{"compound": "hcp Ni", "space_group": "P63/mmc", "system": "-0.8% uniaxial strain along [1-100]", "method": "DFT-PBEsol", "strain averaged over the two transverse directions [%]": 0.237}
{"compound": "HfZr₂N₃", "space_group": "Immm, no. 71", "method": "DFT-PBE", "density of electronic states g(E) within roughly 0.2 eV on either side of the Fermi level [states/eV per atom]": 0.325}
{"compound": "ScAlSi₂O₇", "space_group": "C2, no. 5", "system": "+1.5% biaxial strain in the (100) plane, other dimensions held", "method": "SevenNet-l3i5 (machine-learned potential)", "strain energy per atom [meV per atom]": 5.214, "mean in-plane stress σ∥ (positive = tensile) [GPa]": 5.071}
{"compound": "TaNb₅N₆", "space_group": "Cm, no. 8", "method": "DFT-PBEsol", "density of electronic states g(E) within roughly 0.4 eV on either side of the Fermi level [states/eV per atom]": 0.209}
{"compound": "C15 YRh₂", "system": "-2.25% biaxial strain in the (001) plane, other dimensions held", "method": "DFT-PBEsol", "strain energy per atom [meV per atom]": 21.76, "mean in-plane stress σ∥ (positive = tensile) [GPa]": -9.622}
{"compound": "Ni2Cu2N", "space_group": "P4/mmm", "method": "DFT-r2SCAN", "largest local magnetic moment (spin contribution) [μB]": 0.562}
{"compound": "CaNi₂Ge₂", "space_group": "I4/mmm, no. 139", "method": "DFT-PBE", "volume per atom [Å^3/atom]": 16.8}
{"compound": "Ta₂O₅", "space_group": "Cmmm, no. 65", "system": "+2.25% biaxial strain in the (001) plane, other dimensions held", "method": "r2SCAN0", "calculated minimum direct energy gap [eV]": 5.206, "observed": "unstrained Ta2O5 (Amm2): band gap 4.0 eV (powder, diffuse reflectance)"}
{"compound": "ordered Mg₀.₂₅Cd₀.₅Zn₀.₂₅Te", "space_group": "P3m1, no. 156", "method": "PET-OMat-S+D3(BJ) (machine-learned potential)", "arithmetic mean of the Voigt and Reuss shear moduli [GPa]": 12.96, "aggregate Young's modulus Y (VRH) [GPa]": 35.13, "elastic constant C11 [GPa]": 58.17, "elastic constant C12 [GPa]": 34.35, "elastic constant C13 [GPa]": 26.59, "elastic constant C33 [GPa]": 73.83}
{"compound": "KLaHf2O6", "space_group": "Fm-3m", "system": "at 12 GPa", "method": "HSE06@PBE", "calculated E_gap [eV]": 5.06}
{"compound": "GaTaO4", "space_group": "I41/amd", "method": "DFT-PBEsol", "formation energy [eV/atom]": -2.41}
{"compound": "AlB₃N₄", "space_group": "P6̄m2, no. 187", "method": "DFT-r2SCAN", "calculated minimum direct energy gap [eV]": 2.962}